First-principles data

r²SCAN+rVV10 gives a (110) slab of cubic ZnS an ionization potential of 6.3 eV. In experiments on the (110) surface of ZnS (F-43m), the ionisation energy is 7.5 eV ((110) face, photoemission).